DFT results

Within HSE06@PBE, a sheet of CdMg3O4 is found to have a theoretical min. direct gap of 4.039 eV.
Within HSE06 hybrid DFT, AsBiSr3 [Pm-3m] (at 4.5 GPa) is found to have a theoretical min. direct gap of 0.456 eV.
Within PBE+D3(BJ), Ga4SSeTe2 [P3m1] is found to have a theoretical min. direct gap of 0.291 eV.
GaAl2As2Sb [P3m1] was studied in HSEsol, where its theoretical min. direct gap equals 0.579 eV.
In experiments on O2Si (P42/mnm), the optical gap is 8.75 eV (single crystal, 290 K, optical absorption threshold). O2Si [P6_322] was studied in GLLB-SC, where its theoretical min. direct gap equals 9.880 eV.
Within rev-vdW-DF2, Ga2In2SSe3 [P3m1] is found to have a theoretical min. direct gap of 0.507 eV.
Experimentally, GaSb (P63mc) has a band gap of 0.84 eV (nanostructure, monochromated valence EELS onset). wurtzite GaSb [P63mc] (at 4 GPa) was studied in HSE06 hybrid DFT, where its theoretical min. direct gap equals 0.913 eV.
In experiments on unstrained CdCl3Cs (P63/mmc), the optical gap is 4.75 eV (optical absorption). Within BLYP, cubic perovskite CdCl3Cs (+3% (001) biaxial strain, out-of-plane dimension fixed) is found to have a theoretical min. direct gap of 1.374 eV.
Experimentally, ScNbO4 (P2/c) has an optical gap of 4.8 eV (from a fit with excitons, not a Tauc plot, at room temperature, by diffuse reflectance, on a powder). Within HSE06 hybrid DFT, ScNbO4 [P-4m2] (at 12 GPa) is found to have a theoretical min. direct gap of 3.735 eV.
Within AM05, HfO6Pb2Sn [I4mm] is found to have a theoretical min. direct gap of 2.706 eV.
alpha-HNaO was studied in GW (G0W0@PBE), where its theoretical min. direct gap equals 5.661 eV.
Within HSE06 hybrid DFT, Ca2O6TiZr [P4/mmm] is found to have a theoretical min. direct gap of 4.059 eV.
Within GW (G0W0@LDA), O4SiTi [Cmmm] is found to have a theoretical min. direct gap of 2.878 eV.
O6PbSrZr2 [Pmm2] (-3.6% uniaxial strain parallel to [010]) was studied in DFT (PBE), where its theoretical min. direct gap equals 3.593 eV.
Cl6Cs2LaLi [P4/mmm] (-3% (001) biaxial strain, out-of-plane dimension fixed) was studied in r2SCAN0, where its theoretical min. direct gap equals 5.975 eV.
Within HSE06 hybrid DFT, AlCl3 [C2/m] ((001) biaxial strain, ε = -1%) is found to have a theoretical min. direct gap of 6.655 eV.